| crystal | symmetry | system | method | calculated E_gap [eV] | measured |
|---|---|---|---|---|---|
| ClLaSe | Pnma | at the lattice parameters of LaTeCl | r²SCAN | 2.03 | - |
| Ba3CdTa2O9 | P-3m1 | - | r²SCAN | 4.10 | - |
| CsCl-type iron monosilicide | - | ε_biax = -1% in the (111) plane | PBEsol | 0.00 | unstrained FeSi (cubic B20, P213): band gap = 0.07 eV (single crystal, infrared reflectivity) |
| TaVSi4 (tantalum vanadium silicide) | Cm | - | PBEsol+DMFT | 0.00 | - |